RbCrVCl6 (space group P-31c) by r²SCAN => energy of formation -1.75 eV/atom
CaNiO3 (space group Pm-3m) by r2SCAN+rVV10 (remark: doubtful: it includes the strain energy of another functional's geometry) => energy of formation -1.82 eV/atom
Y5Ge3 (space group P6_3/mcm) by PBEsol => energy of formation -0.89 eV/atom; vs lab value: formation enthalpy -718.4 kJ/mol, or -0.9307 eV/atom (298.15 K)
Sc4SbS3 (space group I4/mmm) by PBEsol => energy of formation -1.64 eV/atom
SrNiSeO6 (space group P312) by r²SCAN => energy of formation -1.48 eV/atom
Mo4Ru5Al (space group P4/mmm) by vdW-DF-cx (remark: doubtful: it includes the strain energy of another functional's geometry) => energy of formation -0.06 eV/atom
Sr2RhMnN (space group P4/mmm) by HSE06 (remark: doubtful: it includes the strain energy of another functional's geometry) => energy of formation -0.20 eV/atom
Y3Rh2NiIn3 (space group P-62m) by PBEsol => energy of formation -0.71 eV/atom
ZrPd5Ag2 (space group I4/mmm) by MACE-MPA-0 (machine-learned potential) => energy of formation -0.44 eV/atom
MoIrSi (space group P-62m) by WC (remark: doubtful: it includes the strain energy of another functional's geometry) => energy of formation -0.48 eV/atom
CaGd2NiO5 (space group Immm) by PBEsol => energy of formation -2.68 eV/atom
Co2Ni7 (space group P-31m) by PBEsol => energy of formation 0.00 eV/atom
In2SnF4 (space group I4/mmm) by r2SCAN+rVV10 => energy of formation -2.07 eV/atom
Sc5CN4 (space group I4/m) by PET-OMAD-S (machine-learned potential) => energy of formation -1.70 eV/atom
ordered Cs2.5K0.5As (space group P-6m2) by PBEsol => energy of formation -0.30 eV/atom
Na2US3 (space group C2/m) by r²SCAN => energy of formation -1.74 eV/atom
RbRuF6 (space group R-3m) by HSE06 => energy of formation -2.27 eV/atom
Ti4PbSiN2 (space group P-6m2) by RPA@r2SCAN => energy of formation -1.03 eV/atom
TiVO3 (space group R3c) by r²SCAN (remark: not the ground state) => energy of formation -3.00 eV/atom
Y3In3Si (space group Imm2) by PBEsol => energy of formation -0.51 eV/atom
Mg3HfRh8 (space group P3m1) by AM05 => energy of formation -0.36 eV/atom
ordered Mg0.5Cd0.5Co (space group P4/mmm) by MACE-MPA-0 (machine-learned potential) (remark: not the ground state) => energy of formation 0.26 eV/atom
Fe3Co2Ni (space group P-3m1) by AM05 (remark: doubtful: it includes the strain energy of another functional's geometry) => energy of formation 0.04 eV/atom
Ba3SrFe2S9 (space group P3m1) by TM (remark: not the ground state; doubtful: it includes the strain energy of another functional's geometry) => energy of formation -1.17 eV/atom
IrCuZn6 (space group Pmm2) by HSE06 => energy of formation -0.18 eV/atom
Ga2Al2NP3 (space group P3m1) by PBEsol => energy of formation -0.44 eV/atom
Cu2ZnZrSe3Te (space group Cm) by PBEsol => energy of formation -0.54 eV/atom
ordered W0.5Mo0.5ReTe4 (space group Imm2) by r2SCAN+rVV10 (remark: doubtful: two programs disagree under rev-vdW-DF2) => energy of formation 0.00 eV/atom
Hf2Ir2Co2InPb (space group P-4m2) by TPSS => energy of formation -0.37 eV/atom
TiSn3S4Te4 (space group C2) by PBEsol => energy of formation -0.43 eV/atom
IrPtRh4Ni2Al8 (space group Imm2) by r²SCAN => energy of formation -0.99 eV/atom
HgBe3S3Te (space group P3m1) by MACE-MPA-0 (machine-learned potential) => energy of formation -0.53 eV/atom